Simulation summary

half-Heusler LiZnP (under 9 GPa) was studied in r2SCAN, where its V/N equals 13.9 Å3/atom. In experiments on LiZnP (F-43m) at ambient pressure, the volume is 16.08 Å³/atom (diffraction). In2PAs [C2/m] was studied in PET-OMAD-S (machine-learned potential), where its V/N equals 27.0 Å3/atom. Within HSE06, Y₂Fe₄Si₃Ge [Amm2] is found to have a calculated energy gap of 0.00 eV. LaNi₃Si [P4mm] was studied in PBEsol+DMFT, where its maximum dynamically screened moment of a d shell in the paramagnetic state equals 0.101 μB, its maximum instantaneous local moment of a d shell equals 0.993 μB and its quasiparticle mass renormalisation equals 1.320. Co2Ni2GeSi [P4mm] was studied in r2SCAN (remark: doubtful), where its E_f equals -0.17 eV per atom. MgCd₆SeTe₆ [R3m] was studied in HSE06, where its calculated smallest valence-to-conduction band gap at the same k-point equals 1.569 eV and its directionally averaged hole effective mass (harmonic mean) equals 0.286 mₑ. RbGaH₄ [F-43m] ((111) plane strained biaxially by +0.5%) was studied in SevenNet-l3i5+D3(BJ) (machine-learned potential), where its strain energy per atom equals 0.068 meV/atom and its mean biaxial stress (tension positive) equals 0.127 GPa. Within PBEsol, Cd₆MgSe₃Te₄ [R3m] (remark: doubtful: the gap is so narrow that the bands may be inverted) is found to have an electron effective mass m* of 0.05 mₑ. Within PET-OMat-S (machine-learned potential), PtSi4C4Sn [P3m1] is found to have a lowest zone-centre optic mode frequency (negative when imaginary) of 50.97 1/cm. CsKAg₂Te₂ [P-3m1] was studied in SevenNet-0+D3(BJ) (machine-learned potential), where its E_f equals -0.64 eV per atom. FeCo₄Al₃ [P4/mmm] was studied in MACE-MPA-0 (machine-learned potential), where its lowest zone-centre optic mode frequency (negative when imaginary) equals 118.3 1/cm. BaCuIn3 [Pm-3m] was studied in SevenNet-0 (machine-learned potential), where its longitudinal wave velocity of the polycrystalline aggregate equals 2.889 km/s, its transverse elastic wave velocity in the polycrystal equals 1.258 km/s and its elastic Debye temperature θD equals 138.3 K.